SrPbHf2O6 (Imm2), +1.5% biaxial strain in the (100) plane by PBEsol → calculated band gap 3.36 eV
Nb3C2N (Immm, no. 71) by r²SCAN → calculated band gap 0.00 eV
C6H9N5Pd (P-1, no. 2), at a pressure of 8 GPa by optB88-vdW → calculated band gap 2.46 eV
ZrMo2O8 (P-3m1), -2% uniaxial strain along [11-20] by r2SCAN+rVV10 → calculated band gap 3.48 eV
C6HBr2N3O6 (C2, no. 5) by rMGGAC → calculated band gap 3.00 eV
SrCaS2O8 (R-3, no. 148), under uniaxial strain of +1.6% in the [0001] direction, other dimensions fixed by HSE12 → calculated band gap 8.50 eV
C8H7BrO2 (P-1, no. 2) by DD-r2SCANH → calculated band gap 5.08 eV
Fe6CoSi7 (P4/mmm, no. 123) by r²SCAN → calculated band gap 0.00 eV
TaPt2Al5 (I4/mmm, no. 139) by PBEsol → calculated band gap 0.00 eV
Pd3Ni3Ag2AuSn6 (R3, no. 146), +2% (10-10) biaxial strain, out-of-plane dimension fixed by optPBE-vdW → calculated band gap 0.00 eV
UV2O6 (C2/m, no. 12) by PBEsol (remark: doubtful) → calculated band gap 0.00 eV
chalcopyrite CuGaS2, biaxially strained by -1.2% in the (110) plane by HSE06 → calculated band gap 2.27 eV [measured: unstrained CuGaS2 (chalcopyrite, I-42d): band gap 2.5 eV (298 K)]
HfS3 (P21/m), +3% uniaxial strain along [100], other dimensions held by HSE06+D3 → calculated band gap 1.90 eV [measured: unstrained HfS3 (ZrSe3 type, P21/m): optical gap 2.8 eV (optical absorption)]
Ca3CuN2O (P4/mmm), +3% uniaxial strain along [001] by v2-sregTM → calculated band gap 0.00 eV
Nb2WReS8 (Pmm2, no. 25), at the lattice parameters of Nb2WReSe8 by HSE06 → calculated band gap 0.00 eV
RbPbRhF6 (F-43m, no. 216), at a pressure of 6 GPa by HSEsol → calculated band gap 4.21 eV
Pd2Zn3 (P-3m1), +2% biaxial strain in the (0001) plane by HSE06 → calculated band gap 0.00 eV
Cu2B2S3Se (Pc, no. 7), ε_[100] = -3%, uniaxial by HSE06 → calculated band gap 2.41 eV
ilmenite-type MgGeO3, ε_[1-100] = -0.5%, uniaxial by mBJ → calculated band gap 6.18 eV [measured: unstrained MgGeO3 (Pbca): optical gap 5.68 eV (polycrystal, 295 K, diffuse reflectance)]
KMg4As3 (R-3m, no. 166) by HSEsol → calculated band gap 1.47 eV
K3NaNb4O12 (Im-3m, no. 229), biaxially strained by -1.2% in the (111) plane by M11 → calculated band gap 8.30 eV
Zn2Al2S2Se3 (P-3m1, no. 164) by r²SCAN → calculated band gap 0.85 eV
Sc2Sn2O7 (C2/m) by B3LYP → calculated band gap 4.85 eV
In4Al2P3As3 (P3m1) by HSE06 → calculated band gap 1.43 eV